C9H3F5O2 (P-1): theory against experiment

Volume
- calculated, r2SCAN+rVV10: 10.3 Å³/atom
- lab: 10.88 Å³/atom (100 K, diffraction)